DFT results

With LAK, we obtain for MoPd12 (space group Im-3) a D(E) averaged from about 0.4 eV below to about 0.4 eV above E_F of 1.096 states/eV per atom.
Calculations on W4S4Te3Se (space group Cm) with PET-MAD-S 1.6+D3(BJ) (machine-learned potential) yield a volume per atom of 20.9 Å^3/atom.
Calculations on Mg3Ag3Zn2 (space group P-1) with r2SCAN yield a D(E) averaged from about 0.4 eV below to about 0.4 eV above E_F of 0.248 states/eV per atom.
Calculations on a (11-20)-oriented surface of trigonal Ga4NP2As (space group P3m1) (3.7 Å film) with r²SCAN+D3(BJ)+SOC (remark: doubtful: it includes the strain energy of another functional's geometry) yield a γ_surf of 0.49 J/m².
With LDA, we obtain for a (100)-oriented surface of tetragonal SrPdZnGe2 (space group I-4m2) (6.4 Å film) a work function φ of 4.05 eV.
With BEEF-vdW, we obtain for a substitutional Mn impurity at the Ge site (site 1 of 5) in orthorhombic Ge7C (space group Pmm2) (1 in 56) (remark: doubtful: it includes the strain energy of another functional's geometry) a substitution energy E_sub of 1.14 eV.
With r2SCAN, we obtain for a substitutional In impurity at the Si site in B20 nickel monosilicide (space group P213) (1 in 16) a substitution energy E_sub of 0.84 eV.
Calculations on trigonal Mg2ScPd2 (space group P-3m1) with PBEsol yield a D(E) averaged from about 0.4 eV below to about 0.4 eV above E_F of 0.549 states/eV per atom.
With PBEsol, we obtain for the neutral Ti vacancy (next to 6 C) in trigonal TiMoCN (space group P-3m1) (32-atom cell, from the pure elements) an energy of formation of 5.19 eV.
Calculations on a (101)-oriented surface of tetragonal ZrPd5In4 (space group P4/mmm) (13.0 Å film) with PBEsol yield a γ_surf of 1.44 J/m².
Calculations on a (001)-oriented surface of orthorhombic Ti2TaCo3 (space group Imma) (5.9 Å film) with PBEsol yield a work function φ of 4.25 eV.
Calculations on cubic ordered Pt3Al0.5In0.5 (space group Fm-3m) with LDA yield a D(E) averaged from about 0.4 eV below to about 0.4 eV above E_F of 0.641 states/eV per atom.
With r2SCAN, we obtain for Pb substituting for In in MgRh3In2 (space group P-3m1) (1 in 12) a substitution energy E_sub of 0.92 eV.
With PET-MAD-S 1.6 (machine-learned potential), we obtain for rhombohedral zinc monoselenide (space group R3m) a volume per atom of 22.8 Å^3/atom. Experimentally, ZnSe (F-43m) has a volume of 22.55 Å³/atom (diffraction).
With r2SCAN, we obtain for a substitutional Si impurity at the In site (site 2 of 2) in monoclinic ScIn2Ga2N5 (space group Cm) (1 in 6) an a-axis lattice constant of 11.02 Å, a cell length b of 3.335 Å, a c of 8.229 Å, an average of the 4 shortest interatomic distances from the doping site of 1.783 Å and a change in average atomic volume of -2.728 %.
Calculations on a (110)-oriented surface of cubic double perovskite Cs2KInCl6 (15.4 Å film) with PBEsol+D3(BJ) yield an E_vac − E_VBM of 6.38 eV.
Calculations on a (110)-oriented surface of tetragonal CaRhN (space group P4/mmm) (5.0 Å film) with r²SCAN+SOC yield a γ_surf of 0.80 J/m².
With HISS, we obtain for a neutral Br vacancy (site 1 of 3) in MoBr4 (space group C2/m) (30-atom cell) a calculated widest gap in the density of states around E_F of 0.490 eV, a calculated occupied-unoccupied gap of 0.000 eV, a cell spin magnetic moment of 9 μB and a maximum local spin moment of 1.676 μB.
With r²SCAN-L, we obtain for Cu substituting for Ni (site 3 of 4) in RuNi (space group P3m1) (6.25% Cu) a D(E) averaged from about 0.4 eV below to about 0.4 eV above E_F of 1.317 states/eV per atom.
With vdW-DF2, we obtain for neutral antisite Al on the Ga sublattice (next to 3 N) in monoclinic GaAlNAs (space group Cm) (36-atom cell, from the pure elements) (remark: doubtful: it includes the strain energy of another functional's geometry) an energy of formation of -1.90 eV.
With mBEEF, we obtain for the (11-20) surface of Ge2Te3 (space group R-3m) (10.1 Å film) a D(E) averaged from about 0.2 eV below to about 0.2 eV above E_F of 0.392 states/eV per atom.
With HSE06, we obtain for a (001)-oriented surface of tetragonal Ca4LaSe5 (space group I4/mmm) (14.8 Å film) (remark: doubtful: it includes the strain energy of another functional's geometry) a γ_surf of 0.41 J/m².
With HSE06, we obtain for SrMnTeO6 (space group P312) a maximum local spin moment of 2.750 μB.
With r2SCAN, we obtain for tetragonal Ti2Ru (space group I4/mmm) a D(E) averaged from about 0.4 eV below to about 0.4 eV above E_F of 0.972 states/eV per atom.